DFT results

crystal; space group; case; theory; remark; result; observed
orthorhombic trinickel aluminide(001) surface; Pmmn, #59; 12.8 Å film; HSEsol; doubtful: it includes the strain energy of another functional's geometry; surface energy 2.2 J/m²; -
tetragonal SrZn2Ge2(100) surface; P4/nmm, #129; 6.5 Å film; r2SCAN+SOC; -; surface energy 0.8 J/m²; -
Pt3Ni; -; (100) film, about 8 Å thick, with V for the outermost Ni; WC; -; net magnetic moment μ 0.0 μ_B/atom; -
trigonal Ta2NbWS8; P3m1, #156; neutral point defect V_S (site 8 of 8), 48-atom cell; r2SCAN+rVV10; doubtful: the cells may differ in a second way, such as a distortion that only some of them made, so their differences needn't come from the stated change; DOS within ~0.4 eV of EF 0.497 states/eV per atom; -
rhombohedral CoPt2Al4(0001) surface; R-3m, #166; 13.5 Å film; HSE06 hybrid DFT; -; computed band gap 0.0 eV; -
hexagonal Ni3InBi(11-20) surface; P-6m2, #187; 8.5 Å film; DFT (PBEsol); -; surface energy 1.0 J/m²; -
monoclinic ordered Cs0.5K0.5NaTe0.25Se0.75; Pm, #6; -; HSE06 hybrid DFT; -; volume 33 A^3/atom; -
hexagonal Y3PtAl3Si2(10-10) surface; P-62m, #189; 11.8 Å film; r2SCAN meta-GGA; -; surface energy 1.2 J/m²; -
rhombohedral Hf2Ti3Rh; R-3m, #166; point defect Ru_Rh, 1 in 4; DFT (PBEsol); -; substitution energy 0.5 eV; -
tetragonal Ag3Al5(110) surface; P4/mmm, #123; 6.1 Å film; PET-OMat-S (machine-learned potential); -; surface energy 0.9 J/m²; -
tetragonal CuPS3; P42/mnm, #136; point defect Se_S (2-fold site), 1 in 24; PET-MAD-S 1.6 (machine-learned potential); -; substitution energy 0.3 eV; -
tetragonal Ga2Se2Te; I41md, #109; point defect Pt_Ga, 1 in 16; HSE06 hybrid DFT; -; "a-axis length 7.398 Å; c-axis lattice parameter 10.83 Å; ⟨dNN⟩ (dopant site, 4-fold coordination) 2.490 Å; volumetric strain based on volume per atom 0.340 %"; -
rutile TiO2; P42/mnm; Co substituting for Ti, 1 in 16; LDA+U; -; "net μ_spin per cell 4.995 Bohr magnetons; highest spin moment of any atom 3.099 Bohr magnetons"; -
hexagonal TiIrGe; P-6m2, #187; -; r2SCAN+SOC; -; computed band gap 0.0 eV; TiIrGe (Pnma): band gap 0 eV (a metal, no gap)
tetragonal Nb6MoRu; I4/mmm, #139; point defect Au_Ru, 1 in 4; r2SCAN meta-GGA; -; "a-axis length 4.583 Å; c-axis lattice parameter 13.11 Å; ⟨dNN⟩ (dopant site, 8-fold coordination) 2.844 Å; volumetric strain based on volume per atom 0.818 %"; -
monoclinic PtTa2S4Se2; C2/m, #12; 2D form, 1 layer; HSE06+D3(BJ); -; DOS within ~0.2 eV of EF 0.115 states/eV per atom; -
hexagonal Ti4AuAsN2; P-6m2, #187; point defect Sn_As, 1 in 4; optB88-vdW; -; DOS within ~0.4 eV of EF 0.606 states/eV per atom; -
Co5Ni2Al5; C2; neutral Co vacancy (next to 2 Al, 8 Co and 2 Ni), 36-atom cell; r2SCAN meta-GGA; -; "DOS within ~0.4 eV of EF 0.689 states/eV per atom; degree of spin polarisation around EF -51.25 %; net μ_spin per cell 21.37 Bohr magnetons; highest spin moment of any atom 1.863 Bohr magnetons"; -
monoclinic Cu2SiS3; -; vanadium replacing silicon, 1 in 6; PET-OMat-S (machine-learned potential); -; substitution energy -0.5 eV; -
trigonal Ga2AlAs3; P31m, #157; -; PET-MAD-S 1.6 (machine-learned potential); -; lowest q = 0 optical phonon frequency ν_opt (minus sign if imaginary) 67.59 cm⁻¹; -
orthorhombic Cu2GeS2Te(100) surface; Imm2, #44; 5.9 Å film; HSEsol; doubtful: it includes the strain energy of another functional's geometry; surface energy 0.5 J/m²; -
rhombohedral In7P3As4; R3m, #160; neutral point defect V_P (site 1 of 3), 42-atom cell; r2SCAN meta-GGA; -; "avg. 1NN radial relaxation around the defect (+ outward, − inward) -0.253 Å; max. displacement of host atoms 0.582 Å"; -
Zr2FeIn; -; (110) film, about 9 Å thick (on the ordered crystal's own axes); HSE06 hybrid DFT; -; "DOS within ~0.2 eV of EF 0.387 states/eV per atom; degree of spin polarisation around EF 13.32 %; highest spin moment of any atom 2.348 Bohr magnetons"; -
orthorhombic platinum silicide; -; point defect Rh_Pt, 6.25% Rh; r2SCAN meta-GGA; -; "a-axis length 5.589 Å; unit-cell edge length b 3.598 Å; c-axis lattice parameter 5.961 Å; ⟨dNN⟩ (dopant site, 10-fold coordination) 2.643 Å; volumetric strain based on volume per atom -0.625 %"; -
monoclinic Li2NiO3(010) surface; C2/m, #12; 4.2 Å film; DFT (PBEsol); -; highest spin moment of any atom 0.959 Bohr magnetons; -
tetragonal InSb2O4Br; P4/mmm, #123; neutral point defect V_In, 32-atom cell, from the pure elements; DFT (PBEsol); -; ΔEf 5.9 eV; -
monoclinic ordered Ga0.375Al0.625As; Cm, #8; neutral point defect V_Al (site 2 of 4), 32-atom cell; DFT (PBEsol); doubtful; "net μ_spin per cell 0.302 Bohr magnetons; highest spin moment of any atom 0.028 Bohr magnetons"; -
tetragonal KNaEuNbO5(100) surface; P4/nmm, #129; 11.3 Å film; DFT (PBEsol); -; surface energy 0.7 J/m²; -
orthorhombic Ca2Fe2P2CN; Imma, #74; -; rev-vdW-DF2; -; "DOS within ~0.4 eV of EF 0.505 states/eV per atom; degree of spin polarisation around EF -30.33 %; highest spin moment of any atom 1.219 Bohr magnetons"; -
MoVS3Se; Cm; sheet, 1 layer; vdW-DF3-opt1; doubtful; WF 6.1 eV; -
cubic GdAlF6; Fm-3m, #225; -; HISS; -; net magnetic moment μ 0.9 μ_B/atom; -
orthorhombic LiRuO3(001) surface; Pnma, #62; 7.5 Å film; HSE06 hybrid DFT; doubtful; computed band gap 0.5 eV; -